Computed values

GaP; GGA-PBEsol; ν (Hill average) 0.242; empirically predicted hardness H$_{V}$ 8.012 GPa; aggregate compressional wave velocity V$_{P}$ 6.123 km s⁻¹; transverse sound velocity v$_{t}$ of the polycrystalline aggregate 3.571 km s⁻¹; Debye temperature Θ$_{D}$ from the average sound velocity 433.7 K [experiment: Poisson's ratio 0.305 (298 K), Knoop hardness 950 kgf/mm², or 9.32 GPa (zinc-blende), longitudinal speed of sound 6.32 km/s (298 K), transverse speed of sound 3.75 km/s, Debye temperature 446 K (300 K)]
cubic Li$_{2}$S, pressure: 20 GPa; GGA-PBE; ν (Hill average) 0.320; aggregate compressional wave velocity V$_{P}$ 8.839 km s⁻¹; transverse sound velocity v$_{t}$ of the polycrystalline aggregate 4.548 km s⁻¹; Debye temperature Θ$_{D}$ from the average sound velocity 667.7 K
Ta$_{3}$AlC (No. 221); GGA-PBEsol; ν (Hill average) 0.465; aggregate compressional wave velocity V$_{P}$ 4.394 km s⁻¹; transverse sound velocity v$_{t}$ of the polycrystalline aggregate 1.130 km s⁻¹; Debye temperature Θ$_{D}$ from the average sound velocity 154.4 K
zinc-blende BP (F-43m), +2.25% shear strain between [110] and [001]; GGA-PBEsol; ν (Hill average) 0.135; aggregate compressional wave velocity V$_{P}$ 11.35 km s⁻¹; transverse sound velocity v$_{t}$ of the polycrystalline aggregate 7.370 km s⁻¹; Debye temperature Θ$_{D}$ from the average sound velocity 1065 K [experiment: unstrained BP (F-43m): Poisson's ratio 0.19, Debye temperature 985 K]
rock-salt RbBr (Fm-3m); GGA-PBEsol; ν (Hill average) 0.287; aggregate compressional wave velocity V$_{P}$ 2.604 km s⁻¹; transverse sound velocity v$_{t}$ of the polycrystalline aggregate 1.424 km s⁻¹; Debye temperature Θ$_{D}$ from the average sound velocity 138.0 K [experiment: Poisson's ratio 0.296 (298 K, adiabatic, Hill average of single-crystal elastic constants, ultrasonic), longitudinal speed of sound 2.587 km/s (NaCl structure, polycrystal, derived from elastic constants and density, VRH average), transverse speed of sound 1.403 km/s (isotropic speed), Debye temperature 130 K (measured at about half the Debye temperature)]
A15 Ta3Si (Pm-3n); GGA-PBEsol; ν (Hill average) 0.325; aggregate compressional wave velocity V$_{P}$ 4.726 km s⁻¹; transverse sound velocity v$_{t}$ of the polycrystalline aggregate 2.408 km s⁻¹; Debye temperature Θ$_{D}$ from the average sound velocity 316.6 K
NaCl-type LiH; PET-OMAD-S (machine-learned potential); ν (Hill average) 0.123; aggregate compressional wave velocity V$_{P}$ 10.17 km s⁻¹; transverse sound velocity v$_{t}$ of the polycrystalline aggregate 6.666 km s⁻¹; Debye temperature Θ$_{D}$ from the average sound velocity 1096 K [experiment: Poisson's ratio 0.106 (isotropic average of measured elastic constants), longitudinal speed of sound 10.05 km/s (polycrystal, 298 K, 7Li isotope, ultrasound), transverse speed of sound 7.18 km/s (polycrystal, 298 K, 6Li isotope, ultrasound), Debye temperature 1083 K (300 K, from elastic constants, from ultrasonic elastic constants)]
rock-salt RbF; GGA-PBE; ν (Hill average) 0.275; aggregate compressional wave velocity V$_{P}$ 3.417 km s⁻¹; transverse sound velocity v$_{t}$ of the polycrystalline aggregate 1.904 km s⁻¹; Debye temperature Θ$_{D}$ from the average sound velocity 219.9 K [experiment: Poisson's ratio 0.276 (298.15 K), longitudinal speed of sound 3.416 km/s (rock salt, 295 K, Hill average of single-crystal constants, ultrasonic pulse), transverse speed of sound 1.828 km/s (rock salt, 295 K, Hill average of single-crystal constants, ultrasonic pulse), Debye temperature 215.1 K (rock salt, single crystal, 295 K, from elastic constants, Hill average of room-temperature elastic constants, ultrasonic pulse)]
InAl$_{3}$As$_{4}$ (No. 215); GGA-PBEsol; ν (Hill average) 0.278; empirically predicted hardness H$_{V}$ 5.357 GPa; aggregate compressional wave velocity V$_{P}$ 5.197 km s⁻¹; transverse sound velocity v$_{t}$ of the polycrystalline aggregate 2.884 km s⁻¹; Debye temperature Θ$_{D}$ from the average sound velocity 331.0 K
zinc-blende AlP (No. 216); PET-OMAD-S (machine-learned potential); ν (Hill average) 0.279; aggregate compressional wave velocity V$_{P}$ 7.717 km s⁻¹; transverse sound velocity v$_{t}$ of the polycrystalline aggregate 4.270 km s⁻¹; Debye temperature Θ$_{D}$ from the average sound velocity 517.8 K [experiment: Debye temperature 687 K (300 K)]
AuCu3-type LaSn$_{3}$; PET-OMAD-S (machine-learned potential); ν (Hill average) 0.371; aggregate compressional wave velocity V$_{P}$ 3.228 km s⁻¹; transverse sound velocity v$_{t}$ of the polycrystalline aggregate 1.462 km s⁻¹; Debye temperature Θ$_{D}$ from the average sound velocity 164.4 K [experiment: Debye temperature 205 K (calorimetric, experimental value quoted from Bucher et al.)]
antifluorite Na2Se (Fm-3m); GGA-PBEsol; ν (Hill average) 0.247; aggregate compressional wave velocity V$_{P}$ 4.164 km s⁻¹; transverse sound velocity v$_{t}$ of the polycrystalline aggregate 2.415 km s⁻¹; Debye temperature Θ$_{D}$ from the average sound velocity 269.4 K
Mo$_{3}$Ti (No. 223); GGA-PBEsol; ν (Hill average) 0.362; aggregate compressional wave velocity V$_{P}$ 6.005 km s⁻¹; transverse sound velocity v$_{t}$ of the polycrystalline aggregate 2.791 km s⁻¹; Debye temperature Θ$_{D}$ from the average sound velocity 375.2 K
rock-salt YSb (Fm-3m); GGA-PBEsol; ν (Hill average) 0.264; aggregate compressional wave velocity V$_{P}$ 4.325 km s⁻¹; transverse sound velocity v$_{t}$ of the polycrystalline aggregate 2.450 km s⁻¹; Debye temperature Θ$_{D}$ from the average sound velocity 265.1 K
Ca$_{3}$NSb (No. 221); GGA-PBEsol; ν (Hill average) 0.168; aggregate compressional wave velocity V$_{P}$ 5.908 km s⁻¹; transverse sound velocity v$_{t}$ of the polycrystalline aggregate 3.733 km s⁻¹; Debye temperature Θ$_{D}$ from the average sound velocity 435.6 K
zinc-blende CdS (No. 216); PBE+D3(BJ); ν (Hill average) 0.378; aggregate compressional wave velocity V$_{P}$ 4.112 km s⁻¹; transverse sound velocity v$_{t}$ of the polycrystalline aggregate 1.823 km s⁻¹; Debye temperature Θ$_{D}$ from the average sound velocity 208.6 K [experiment: CdS (P63mc): longitudinal speed of sound 4.5 km/s (300 K), transverse speed of sound 1.76 km/s; CdS (hexagonal, P63mc): Poisson's ratio 0.38 (polycrystal, 293 K); CdS (wurtzite, P63mc): Debye temperature 219 K (0 K)]
InP, pressure: 3 GPa; GGA-PBEsol; ν (Hill average) 0.325; aggregate compressional wave velocity V$_{P}$ 4.974 km s⁻¹; transverse sound velocity v$_{t}$ of the polycrystalline aggregate 2.534 km s⁻¹; Debye temperature Θ$_{D}$ from the average sound velocity 291.7 K [experiment: InP (F-43m) at ambient pressure: Poisson's ratio 0.292 (isotropic average of measured elastic constants), longitudinal speed of sound 5.13 km/s; InP (zincblende, F-43m) at ambient pressure: transverse speed of sound 3.1 km/s (300 K), Debye temperature 321 K (300 K)]
rock-salt PbTe; DFT-LDA; ν (Hill average) 0.255; aggregate compressional wave velocity V$_{P}$ 3.231 km s⁻¹; transverse sound velocity v$_{t}$ of the polycrystalline aggregate 1.852 km s⁻¹; Debye temperature Θ$_{D}$ from the average sound velocity 191.6 K [experiment: Poisson's ratio 0.26, longitudinal speed of sound 2900 m/s (NaCl type), transverse speed of sound 1559 m/s, Debye temperature 176.7 K (rock salt, 0 K, from elastic constants, ultrasonic wave velocity)]
LiF; GGA-PBE; ν (Hill average) 0.217; aggregate compressional wave velocity V$_{P}$ 7.218 km s⁻¹; transverse sound velocity v$_{t}$ of the polycrystalline aggregate 4.341 km s⁻¹; Debye temperature Θ$_{D}$ from the average sound velocity 705.3 K [experiment: Poisson's ratio 0.215 (298 K, adiabatic, Hill average of single-crystal elastic constants, ultrasonic), longitudinal speed of sound 7.2 km/s (298 K), transverse speed of sound 4.29 km/s (298 K), Debye temperature 732 K (calorimetric, low-temperature specific heat)]
A15 Ta$_{3}$Sb; GGA-PBEsol; ν (Hill average) 0.304; aggregate compressional wave velocity V$_{P}$ 4.614 km s⁻¹; transverse sound velocity v$_{t}$ of the polycrystalline aggregate 2.447 km s⁻¹; Debye temperature Θ$_{D}$ from the average sound velocity 310.7 K
rock-salt SrO; GGA-PBEsol; ν (Hill average) 0.238; aggregate compressional wave velocity V$_{P}$ 5.833 km s⁻¹; transverse sound velocity v$_{t}$ of the polycrystalline aggregate 3.419 km s⁻¹; Debye temperature Θ$_{D}$ from the average sound velocity 439.6 K [experiment: Poisson's ratio 0.21 (cubic, polycrystal, 293 K), longitudinal speed of sound 5.77 km/s (rock salt, polycrystal), transverse speed of sound 3.43 km/s (rock salt, polycrystal), Debye temperature 438.1 K (rock salt, 298 K, from elastic constants, Hill average of single-crystal elastic constants, ultrasonic pulse)]
Cr3Si-type Ti$_{3}$Pt; GGA-PBEsol; ν (Hill average) 0.337; aggregate compressional wave velocity V$_{P}$ 5.303 km s⁻¹; transverse sound velocity v$_{t}$ of the polycrystalline aggregate 2.628 km s⁻¹; Debye temperature Θ$_{D}$ from the average sound velocity 352.9 K
InSb, pressure: 8 GPa; GGA-PBEsol; ν (Hill average) 0.384; aggregate compressional wave velocity V$_{P}$ 4.019 km s⁻¹; transverse sound velocity v$_{t}$ of the polycrystalline aggregate 1.742 km s⁻¹; Debye temperature Θ$_{D}$ from the average sound velocity 188.0 K [experiment: InSb (F-43m) at ambient pressure: Poisson's ratio 0.298 (isotropic average of measured elastic constants), longitudinal speed of sound 3.4 km/s, transverse speed of sound 1.91 km/s (293 K), Debye temperature 200 K (calorimetric, limit at 0 K)]
cubic CdSe (No. 216), pressure: 1 GPa; GGA-PBEsol; ν (Hill average) 0.381; aggregate compressional wave velocity V$_{P}$ 3.644 km s⁻¹; transverse sound velocity v$_{t}$ of the polycrystalline aggregate 1.600 km s⁻¹; Debye temperature Θ$_{D}$ from the average sound velocity 177.9 K [experiment: CdSe (P63mc) at ambient pressure: Poisson's ratio 0.38 (polycrystal, 295 K, from pulse-echo speeds of sound), longitudinal speed of sound 3.68 km/s (polycrystal, 295 K, ultrasonic pulse-echo), transverse speed of sound 1.622 km/s (polycrystal, 295 K, ultrasonic pulse-echo), Debye temperature 181 K]
Ru$_{3}$Al (No. 71); GGA-PBEsol; ν (Hill average) 0.296; aggregate compressional wave velocity V$_{P}$ 6.564 km s⁻¹; transverse sound velocity v$_{t}$ of the polycrystalline aggregate 3.532 km s⁻¹; Debye temperature Θ$_{D}$ from the average sound velocity 495.0 K
zvyagintsevite (Pd$_{3}$Pb); DFT-LDA; ν (Hill average) 0.354; aggregate compressional wave velocity V$_{P}$ 4.318 km s⁻¹; transverse sound velocity v$_{t}$ of the polycrystalline aggregate 2.050 km s⁻¹; Debye temperature Θ$_{D}$ from the average sound velocity 272.4 K
TiPtSi (No. 216); GGA-PBEsol; ν (Hill average) 0.320; aggregate compressional wave velocity V$_{P}$ 5.554 km s⁻¹; transverse sound velocity v$_{t}$ of the polycrystalline aggregate 2.860 km s⁻¹; Debye temperature Θ$_{D}$ from the average sound velocity 373.9 K
ZnTe; DFT-LDA; ν (Hill average) 0.302; aggregate compressional wave velocity V$_{P}$ 3.934 km s⁻¹; transverse sound velocity v$_{t}$ of the polycrystalline aggregate 2.095 km s⁻¹; Debye temperature Θ$_{D}$ from the average sound velocity 232.4 K [experiment: Poisson's ratio 0.31, longitudinal speed of sound 3.8 km/s (298 K), Debye temperature 222 K]
PbF2 (Fm-3m); GGA-PBE; ν (Hill average) 0.347; aggregate compressional wave velocity V$_{P}$ 3.589 km s⁻¹; transverse sound velocity v$_{t}$ of the polycrystalline aggregate 1.736 km s⁻¹; Debye temperature Θ$_{D}$ from the average sound velocity 221.9 K [experiment: Poisson's ratio 0.334 (fluorite, 298 K, Hill average of single-crystal elastic constants, resonance), longitudinal speed of sound 3.431 km/s (fluorite, 300 K, Hill average of single-crystal elastic constants, ultrasonic pulse), transverse speed of sound 1.7 km/s (fluorite, 298 K, Hill average of single-crystal elastic constants, resonance), Debye temperature 221.2 K (fluorite, 300 K, from elastic constants, from room-temperature elastic constants, Hill average, ultrasonic pulse)]
cubic perovskite RbMgF3 (Pm-3m); GGA-PBEsol; ν (Hill average) 0.239; aggregate compressional wave velocity V$_{P}$ 5.716 km s⁻¹; transverse sound velocity v$_{t}$ of the polycrystalline aggregate 3.348 km s⁻¹; Debye temperature Θ$_{D}$ from the average sound velocity 466.1 K
BaCl$_{2}$ (No. 225), in the SrCl$_{2}$ lattice; revPBE+D3; ν (Hill average) 0.386; aggregate compressional wave velocity V$_{P}$ 4.173 km s⁻¹; transverse sound velocity v$_{t}$ of the polycrystalline aggregate 1.799 km s⁻¹; Debye temperature Θ$_{D}$ from the average sound velocity 196.1 K
zinc-blende BeSe (No. 216); DFT-LDA; ν (Hill average) 0.226; aggregate compressional wave velocity V$_{P}$ 5.990 km s⁻¹; transverse sound velocity v$_{t}$ of the polycrystalline aggregate 3.564 km s⁻¹; Debye temperature Θ$_{D}$ from the average sound velocity 461.3 K